First-principles data

hybrid DFT (HSE06) gives MnFeS2O8 in C2/m a largest local magnetic moment (spin contribution) of 4.625 μ_B. DFT (PBE) predicts that FeAlF5 (iron aluminum fluoride) in Immm has a largest local magnetic moment (spin contribution) of 3.335 μ_B. DFT (r2SCAN) gives a neutral Ge vacancy (site 1 of 5) in SiGe5N8 in Pm (28-atom cell) (remark: doubtful) a largest local magnetic moment (spin contribution) of 0.658 μ_B. LDA (VWN)+U gives rhombohedral chromium trichloride in R-3 a largest local magnetic moment (spin contribution) of 2.913 μ_B. Experimentally, CrCl3 (R-3) has an ordered moment of 2.86 μB (for Cr, at 5.5 K, by neutron diffraction, on a single crystal). hybrid DFT (HSE06) predicts that CrBr3 in R-3 has a largest local magnetic moment (spin contribution) of 2.958 μ_B. In the lab, it shows an ordered moment of 2.83 μB (rhombohedral BiI3 type, for Cr, polarized neutron diffraction). HSE06+D3(BJ) gives the (100) surface plane of Li2VAlO4 (lithium vanadium aluminum oxide) in Pmmn (10.1 Å slab) a largest local magnetic moment (spin contribution) of 1.473 μ_B. PBE+D3(BJ) gives an ultrathin sheet of poitevinite (H2CuSO5) (1 monolayer) a largest local magnetic moment (spin contribution) of 0.629 μ_B. DFT (r2SCAN) predicts that Sb substituting for Sn (next to 2 S and 4 Se) in a sheet of Sn2GeSSe5 (1 in 6) has a largest local magnetic moment (spin contribution) of 0.091 μ_B. DFT (PBE) predicts that Hf substituting for La in Sr2LaRuO6 in R-3 (1 in 4) (remark: not the ground state) has a largest local magnetic moment (spin contribution) of 1.939 μ_B. LAK predicts that a neutral H interstitial in GeSi2N4 in P21/m (28-atom cell) has a largest local magnetic moment (spin contribution) of 0.176 μ_B. DFT (PBE) gives barium iron tantalate in P4/mmm a largest local magnetic moment (spin contribution) of 3.558 μ_B, a shear modulus (VRH average) of 84.07 GPa, an isotropic Young's modulus in the Voigt–Reuss–Hill (VRH) scheme of 208.8 GPa, an elastic constant C11 of 291.4 GPa, an elastic constant C12 of 77.91 GPa and an elastic constant C13 of 88.66 GPa. PBEsol+U predicts that CrFeO3 (chromium iron oxide) in R-3 has a largest local magnetic moment (spin contribution) of 3.821 μ_B. PBE+D3(BJ) predicts that a neutral vacancy on the In sublattice (V_In) in spinel magnesium indium oxide in Fd-3m (28-site supercell) has a largest local magnetic moment (spin contribution) of 0.483 μ_B. DFT-LDA predicts that neutral antisite Pt on the Sn sublattice (Pt_Sn) (site 2 of 2) in Sn3PtSe8 (tin platinum selenide) in P-3m1 (36-site supercell) has a largest local magnetic moment (spin contribution) of 0.000 μ_B. DFT (PBEsol) predicts that an ultrathin sheet of NiTiCl6 (nickel titanium chloride) in R3 (1 monolayer) has a largest local magnetic moment (spin contribution) of 1.389 μ_B. DFT (r2SCAN) gives manganese sulphate in Cmcm a largest local magnetic moment (spin contribution) of 4.599 μ_B. In experiments on it, the ordered moment is 4.8 μB (orthorhombic, for Mn, 4.2 K). DFT (r2SCAN) gives N substituting for O (site 5 of 5) in SiO2 in C2 (12.5% N) (remark: doubtful) a largest local magnetic moment (spin contribution) of 0.589 μ_B. DFT-LDA gives the (001) surface of YCrO3 in Pnma (5.2 Å film) (remark: not the ground state) a largest local magnetic moment (spin contribution) of 2.877 μ_B. LAK predicts that Sr2Co2O5 (strontium cobalt oxide) in P4/mmm has a largest local magnetic moment (spin contribution) of 2.901 μ_B. Measurements on SrCoO2.5 (Ima2) find an ordered moment of 3.12 μB (for Co, give or take 0.13, the larger of two, on the octahedral site, at 10 K, by neutron diffraction, on a powder). DFT (PBE) predicts that a Mo-for-Ta substitution (Mo_Ta) in LiNbO3-type lithium tantalate (1 of 8 replaced) (remark: doubtful) has a largest local magnetic moment (spin contribution) of 0.727 μ_B. DFT (r2SCAN) predicts that the (010) surface plane of TiTa2NbO8 (titanium tantalum niobium oxide) in Imm2 (6.9 Å slab) (remark: doubtful) has a largest local magnetic moment (spin contribution) of 0.725 μ_B. DFT (r2SCAN) predicts that a sheet of VS2 has a largest local magnetic moment (spin contribution) of 0.965 μ_B. DFT (r2SCAN) predicts that the (11-20) surface plane of CsCrS2 (cesium chromium sulfide) in R-3m (5.5 Å slab) has a largest local magnetic moment (spin contribution) of 2.944 μ_B. DFT (PBE) gives a neutral vacancy on the K sublattice (V_K) in KPt2Se3 (potassium platinum selenide) in R-3m (24-site supercell) a largest local magnetic moment (spin contribution) of 0.057 μ_B.